Calculated properties

| Compound | Space group | System | Theory | Result | lab value |
|---|---|---|---|---|---|
| LaAlO3 | I4/mcm | plane: (0 0 1), along: 1 1 0 | DFT-r2SCAN | theoretical shear strength 35.0 GPa; critical shear strain γ<sub>c</sub> at peak stress 26 % | - |
| KGaSe2 | I-4m2 | (211) surface | r2SCAN+rVV10 | specific surface energy 0.47 J/m^2 | - |
| tetragonal MgPd<sub>5</sub>P<sub>4</sub> | P4/mmm | - | r2SCAN+rVV10 | density 7.27 g/cm^3; decomposition energy ΔE<sub>d</sub> (compound minus competing phases) 174 meV per atom; E<sub>coh</sub> 4.23 eV per atom; D(E<sub>F</sub>) 0.15 per eV per atom | - |
| Mn13Pd7Zn | Imm2 | - | DFT-r2SCAN | density 8.21 g/cm^3; decomposition energy ΔE<sub>d</sub> (compound minus competing phases) 25 meV per atom; E<sub>coh</sub> 3.79 eV per atom; D(E<sub>F</sub>) 0.55 per eV per atom | - |
| BiMnO3 | C2/c | - | r2SCAN+U | highest magnetic moment on any atom 4.01 μ_B; saturation magnetization 0.76 T; min(E<sub>non</sub>-FM) − E<sub>FM</sub> 19 meV per magnetic atom | saturation moment per atom 0.72 μB (monoclinic distorted perovskite, ceramic, 5 K, magnetometry); BiMnO3 (monoclinic perovskite, C2): ordered moment 3.2 μB (for Mn, 20 K, neutron powder diffraction) |
| ScGeNbO6 | P42nm | - | DFT-r2SCAN | calculated band gap 2.55 eV | - |
| tetragonal K<sub>2</sub>BaFe<sub>6</sub>O<sub>11</sub> | P4bm | - | r2SCAN+U | calculated minimum direct band gap 2.88 eV | - |
| orthorhombic Cs<sub>2</sub>Au<sub>3</sub>(011) surface | Immm | - | DFT-r2SCAN | specific surface energy 0.24 J/m^2 | - |